Q: What does HSE06 hybrid DFT give for Sn2STe in Cm (-3% [100] uniaxial strain, lateral dimensions fixed)?
A: The calculated Eg is 0.00 eV.

Task: estimate the DFT (PBE) result for RuCo3Si8 in R-3m (at 7.5 GPa).
Answer: mean density of states in a window of roughly ±0.4 eV centred on EF 0.340 states/eV per atom

Task: estimate the DFT (PBEsol) result for sillimanite (Al2SiO5) in Pnma.
Answer: cell length a 7.694 Å, b lattice parameter 5.790 Å, unit-cell parameter c 7.518 Å, ρ 3.214 g/cm³, mean distance to the closest neighbouring atom 1.685 Å and shortest Si–neighbor distance in the first coordination shell 1.588 Å
In the lab, it shows a = 7.673, b = 5.768, c = 7.484 Å (single crystal, single-crystal X-ray diffraction, on the paper's own axes) and a density of 3.247 g/cm³ (sillimanite, theoretical density).

Q: What does r2SCAN meta-GGA give for SrBa2Si6N2O12 in P3 (under 6 GPa pressure)?
A: The mean atomic volume is 12.6 Å³ per atom.

Task: estimate the PET-OMAD-S+D3(BJ) (machine-learned potential) result for Hg6SeS2Te3 in P31m (-2.25% biaxial strain parallel to (10-10)).
Answer: mean atomic volume 28.9 Å³ per atom

Task: estimate the SCAN result for buetschliite (CaK2C2O6) (-0.5% biaxial strain parallel to (0001)) (remark: doubtful).
Answer: orientationally averaged effective hole mass (harmonic average) 2.235 m₀

Task: estimate the GLLB-SC result for SnF2Br2 in Cmmm (-2.4% biaxial strain parallel to (010)).
Answer: calculated Eg 3.10 eV

Q: What does DFT (PBEsol) give for AlInCu2O4 in P-6m2?
A: The cell length a is 3.069 Å, the unit-cell parameter c is 23.07 Å, the ρ is 5.874 g/cm³, the mean distance to the closest neighbouring atom is 1.894 Å, the shortest Cu–neighbor distance in the first coordination shell is 1.835 Å and the maximum distance from Cu to its first-shell neighbors is 1.844 Å.

Q: What does DFT (PBE) give for V2YLaO6 in P4/mmm (remark: not the ground state)?
A: The mean atomic volume is 11.5 Å³ per atom.

Q: What does DFT (PBE) give for CuRuLa2Sb4 in P-4m2 ((100) biaxial strain, ε∥ = +1%, ε⊥ = 0)?
A: The mean distance to the closest neighbouring atom is 2.963 Å, the shortest Sb–neighbor distance in the first coordination shell is 2.656 Å and the maximum distance from Sb to its first-shell neighbors is 3.445 Å.

Task: estimate the DFT (PBEsol) result for Ni2CoRuGe4 in Pm (+1.5% biaxial strain parallel to (001)).
Answer: maximum distance from Ge to its first-shell neighbors 2.838 Å and out-of-plane strain normal to (001) -1.041 %

Q: What does DFT (PBE) give for YScO3 in R-3c (under 10 GPa pressure)?
A: The relative volume change is -7.479 %.

Task: estimate the r2SCAN0 result for Li3LaBi2 in P-3m1 (-1% biaxial strain in the (0001) plane).
Answer: calculated Eg 1.05 eV

Q: What does DFT (PBEsol) give for Al2CoRu in P4/mmm (-0.8% biaxial strain parallel to (001))?
A: The mean atomic volume is 12.2 Å³ per atom.

Q: What does DFT (PBE) give for Pb2FeTaO6 in P4/mmm (-2% biaxial strain in the (100) plane)?
A: The calculated Eg is 0.00 eV.

Task: estimate the DFT (PBEsol) result for Al3ScO6 in R3.
Answer: CBM effective mass 2.37 m₀

Task: estimate the DFT-LDA result for fluorite-type CoSi2 in Fm-3m.
Answer: mean atomic volume 12.3 Å³ per atom
Measurements on it find a volume of 12.87 Å³/atom (diffraction).

Q: What does GFN1-xTB (tight binding) give for MoWS2Se2 in Cm (+1.5% biaxial strain parallel to (100)) (remark: doubtful: it relaxed to a cell whose proportions differ from the given one's by over 8%)?
A: The mean atomic volume is 18.5 Å³ per atom.

Q: What does r2SCAN meta-GGA give for Li2Ba in P6/mmm?
A: The ρ is 2.183 g/cm³, the mean distance to the closest neighbouring atom is 3.378 Å, the cell length a is 5.433 Å and the average distance from the Li site to its 3 nearest neighbors is 3.137 Å.

Q: What does DFT (PBE) give for TiWZn6 in P4/mmm (+3% biaxial strain in the (001) plane)?
A: The mean density of states in a window of roughly ±0.2 eV centred on EF is 0.382 states/eV per atom.

Q: What does r2SCAN meta-GGA give for AlGaInP3 in Cm?
A: The orientationally averaged effective hole mass (harmonic average) is 0.290 m₀.

Q: What does PBE+D3(BJ)+U give for Zn2CdMgS4 in P3m1 (+1.5% [11-20] uniaxial strain, lateral dimensions fixed)?
A: The calculated Eg is 1.85 eV.

Task: estimate the mBJ result for TiZrSn2O6 in P4/mmm.
Answer: orientationally averaged effective hole mass (harmonic average) 0.455 m₀

Task: estimate the LDA (VWN) result for In4ISe2S in Cm (under 4 GPa pressure).
Answer: calculated Eg 0.00 eV

Task: estimate the DFT (PBE) result for Zn3Cd2CuO6 in P3m1.
Answer: ρ 5.849 g/cm³, mean distance to the closest neighbouring atom 2.030 Å, cell length a 3.378 Å, unit-cell parameter c 16.68 Å and average distance from the Cu site to its 4 nearest neighbors 2.012 Å

Q: What does PET-MAD-S 1.6+D3(BJ) (machine-learned potential) give for Ga2In3Sb5 in Cm?
A: The enthalpy of formation is -0.20 eV atom⁻¹.

Q: What does DFT (PBEsol) give for CdMg3O4 in P3m1?
A: The CBM effective mass is 0.31 m₀.

Task: estimate the MACE-MPA-0 (machine-learned potential) result for Zr2SrBaO6 in Pmm2 (-0.5% [010] uniaxial strain).
Answer: ΔE vs. the undeformed cell 0.293 meV atom⁻¹ and applied uniaxial stress (σ > 0 for tension) -1.248 GPa

Q: What does LAK give for 2H-SiGe?
A: The mean atomic volume is 22.0 Å³ per atom.

Task: estimate the SevenNet-0 (machine-learned potential) result for W3Nb3C2N4 in Cm (+2.25% biaxial strain parallel to (001)).
Answer: ΔE vs. the undeformed cell 8.662 meV atom⁻¹ and average of the two in-plane principal stresses (tension taken as positive) 5.755 GPa

Task: estimate the rev-vdW-DF2 result for tellurium in Pm-3m (Pmma before structural optimization).
Answer: mean atomic volume 32.3 Å³ per atom
Experimentally, Te (P3121) has a volume of 33.99 Å³/atom (diffraction).

Task: estimate the DFT (PBE) result for GeSi2N4 in P2_1/m (remark: doubtful: it includes the strain energy of another functional's geometry).
Answer: enthalpy of formation -0.71 eV atom⁻¹